Calculated properties

[DFT-PBE] Ni₂Pd₂Pt₃ (space group R3m), using the Co₃Pd₂Ni₂ cell parameters: theoretical bandgap = 0.00 eV
[WC] Tl₃AsSe₃ (space group R3m): cell volume per atom = 27.6 Å3/atom [expt.: volume 28.50 Å³/atom (diffraction)]
[PBEsol0] FeMg₃Si₂O₈ (space group Pmc2₁): net magnetization = 0.29 μB/atom
[DFT-PBE] Ge₂SSe, atomically thin sheet, biaxially strained in plane by +1% (remark: doubtful: it relaxed to a cell whose proportions differ from the given one's by over 8%): elastic strain energy = 1.281 meV atom⁻¹, mean in-plane 2D stress (positive = tensile) = 0.472 N/m
[SevenNet-l3i5 (machine-learned potential)] Ta₂YLaO₈ (space group P2), (001) plane strained biaxially by +2.4%: cell volume per atom = 13.8 Å3/atom
[DFT (r2SCAN)] Y2GaAlN4 (space group Pmm2) (remark: doubtful: it includes the strain energy of another functional's geometry): heat of formation = -1.22 eV/atom
[DFT-PBE] In₂SbAs (space group P4̄m2): lowest Γ-point phonon frequency excluding acoustic modes (imaginary reported as negative) = 35.29 cm⁻¹
[DFT-PBE] Sb₂SeTe₂, atomically thin sheet: mh* (harmonic average over directions) = 0.236 m₀
[SevenNet-0 (machine-learned potential)] Cd2VAsO7 (space group C2/m), C2/m order with 0% unlike pairs: ΔE relative to the Cm configuration = 9.245 meV atom⁻¹
[optB86b-vdW] MoW₂N₃ (space group Amm2) (remark: doubtful: it includes the strain energy of another functional's geometry): total energy with respect to the Imm2 configuration with 50% unlike-atom pairs = 0.143 meV atom⁻¹
[DFT-PBEsol] hexagonal La2O3 (space group P-3m1), +2% uniaxial strain along [11-20]: lowest Γ-point phonon frequency excluding acoustic modes (imaginary reported as negative) = 103.5 cm⁻¹
[PET-OMat-S (machine-learned potential)] Pt₅Ca (space group P6/mmm), (112̄0) plane strained biaxially by -1%: elastic strain energy = 3.351 meV atom⁻¹, average in-plane normal stress (+ tensile, − compressive) = -2.881 GPa